r²SCAN predicts that HfTi6Sn4 [R-3m] (remark: the magnetic order is undecided) has a largest local moment of 0.70 μB, a saturation magnetization of 0.00 T, a magnitude of the spin polarisation P at the Fermi energy of 0.00 % and an E(lowest non-FM order) − E(FM) of -3 meV per magnetic atom.
r²SCAN predicts that the (111) surface plane of ordered InAs0.5P0.5 [P-4m2] has an E_surf of 0.83 J/m^2.
r2SCAN+rVV10 predicts that SrGeSe2 [P21/c] has a net spin moment of 0.00 μB/atom.
r²SCAN gives LaNi2GeAs [P4/nmm] a V/N of 16.9 Å^3/atom.
r²SCAN predicts that Gd3ScO6 [Ia-3] has a largest local moment of 6.85 μB, a saturation magnetization of 0.00 T and an E(lowest non-FM order) − E(FM) of -5 meV per magnetic atom.
DD-RSH-CAM with spin-orbit coupling gives TaSb3O7 [P-1] a computed bandgap difference (lowest direct − fundamental, DD-RSH-CAM) of 0.06 eV.
r2SCAN+rVV10 predicts that the (010) surface plane of C2F6 [C2/m] has an E_surf of 0.09 J/m^2.
r²SCAN predicts that Mn(SeO3)2 [P21/c] has a largest local moment of 2.48 μB, a saturation magnetization of 0.00 T and an E(lowest non-FM order) − E(FM) of -1 meV per magnetic atom.
HSE predicts that Ag3VO4 [I-42m] has an ω_max(Γ) in HSE06 without LO-TO splitting of 836 cm-1, a HSE06 IIR of the most intense line of 3308 km/mol per formula unit, a summed intensity of all IR-active modes per unit volume with the HSE06 hybrid functional of 45.51 km/mol per Å³, a fraction of the total IR intensity in the strongest line (HSE06) of 58 % and a position of the strongest IR peak (HSE06) of 744 cm-1. In the lab, Ag3VO4 (C2/c) shows a highest zone-centre phonon of 822 cm⁻¹ (powder, 295 K, Raman spectroscopy).
r²SCAN gives Y4Si3 [I-43d] a formation energy per atom of -0.83 eV/atom.
HSE predicts that Tl2Cu2ZrTe4 [C222] has a computed E_gap of 1.12 eV.
r²SCAN gives Ba5O4 [I4/m] a formation energy per atom of -2.39 eV/atom.
r²SCAN predicts that CePt3 [Pm-3m] has a mass density of 16.90 g/cc, an energy relative to competing phases of -34 meV atom⁻¹, a cohesive energy of 6.26 eV/atom and an electronic density of states at the Fermi level N(EF) of 0.51 per eV per atom.
r²SCAN predicts that MnPtZn2 [Fm-3m] has a V/N of 14.1 Å^3/atom.
derived from AMSET without the carriers' screening of phonons (r2SCAN's bands fitted to HSE06's, with spin-orbit coupling), and from the phonons' Boltzmann equation (r2SCAN) gives Ca3SnTe4 [R-3m] (temperature: 600, bands: hse06, carriers: holes, doping: 19) a ZT_max (p-type, T = 600 K, κph scaled from 300 K) of 0.117.
Boltzmann equation in the hybrid HSE06 gives Cu3Mo2O8(OH)2 [P-1] (remark: without scattering by spins) a κL anisotropy (max/min) at room temperature from the HSE06 phonon BTE of 1.98, a lowest directional lattice thermal conductivity at room temperature from the Boltzmann transport equation with HSE06 of 1.13 W/(m·K) and a HSE06-BTE ⟨κl⟩ at room temperature of 1.69 W/(m·K).
strained cells' levels (r2SCAN, without spin-orbit coupling) gives MgCdS2 [P-4m2] a deformation potential constant E1 for electrons of 3.2 eV.
HSE gives Cu4ZrTe4 [P-43m] a computed E_gap of 2.03 eV.
Boltzmann equation in r2SCAN+rVV10 predicts that MoTeS [P-3m1] has a Wigner coherence term as a fraction of the total lattice thermal conductivity at room temperature (r2SCAN, Boltzmann transport) of 0.14 %, a κL anisotropy (max/min) at room temperature from the r²SCAN phonon BTE of 42.86, a lattice contribution to the thermal conductivity along the least conducting axis at room temperature, calculated by solving the BTE with the r²SCAN functional of 0.89 W/(m·K), a mean phonon Γ/ω at room temperature (r2SCAN BTE) of 0.35 % and a direction-averaged lattice contribution to the thermal conductivity at room temperature from Boltzmann transport theory at the r2SCAN level of 25.70 W/(m·K).
r²SCAN predicts that Rb2Zn3O4 [C2/c] has a Fröhlich polaron coupling constant αe of conduction-band electrons of 1.68, a large electron polaron binding energy of 81.8 meV, a phonon-renormalised electron mass (Fröhlich polaron) of 0.413 m0, an average LO phonon energy of 48 meV, an optical dielectric constant entering the Fröhlich polaron model of 3.60 and a static dielectric constant ε0 in the Fröhlich polaron model of 9.6.
HSE gives AgCdGaTe3 [Cm] a V/N of 32.4 Å^3/atom.
r²SCAN predicts that ZnAlAsS [Pmm2] has an elastic shear modulus of 39 GPa and a Young's modulus of 99 GPa.
HSE gives Ruddlesden-Popper Ca3Ti2O7 an ω_max(Γ) in HSE06 without LO-TO splitting of 821 cm-1, a HSE06 IIR of the most intense line of 2823 km/mol per formula unit, a summed intensity of all IR-active modes per unit volume with the HSE06 hybrid functional of 127.08 km/mol per Å³ and a fraction of the total IR intensity in the strongest line (HSE06) of 16 %.
r2SCAN+rVV10 gives ScGaO3 [P63cm] a V/N of 10.8 Å^3/atom.
r²SCAN gives the (10-10) surface plane of WC-type VN an E_surf of 3.50 J/m^2.
r2SCAN+rVV10 predicts that the (112) surface of Cu2CdGeTe4 [I-42m] (remark: may be polar) has an E_surf of 0.51 J/m^2.
r2SCAN+rVV10 predicts that AgCdInSe3 [Cm] has a min. mode Gruneisen parameter at Γ (wavenumbers over 50 cm⁻¹) of -0.64, a Grüneisen constant of the highest-wavenumber vibration at the Brillouin zone centre of 1.31, a pressure coefficient of the highest-frequency Raman mode of 5.49 cm⁻¹ per GPa, a dω/dP of the highest-frequency Γ-point mode of 5.49 cm⁻¹ per GPa, a highest Γ-point phonon frequency without LO–TO splitting of 225 cm-1 and a bulk modulus B under hydrostatic conditions of 54 GPa.
r²SCAN gives In4SnSe4 [Pa-3] an incompressibility of 27 GPa.
r²SCAN gives the (20-1) surface plane of Ba2YF7 [C2/c] an E_surf of 0.60 J/m^2.
r²SCAN predicts that CaTa2Ru3 [P-3m1] has an incompressibility of 184 GPa.
r²SCAN gives rock-salt ZnS [Fm-3m] (gap: HSE06, wavelength: 633, thickness: 500) a computed Kane energy at the minimum direct band gap of 9.89 eV.
HSE predicts that TmCu3S3 [R-3] has a lattice thermal conductivity along the most conductive direction at room temperature from the Boltzmann transport equation with HSE06 of 1.36 W/(m·K).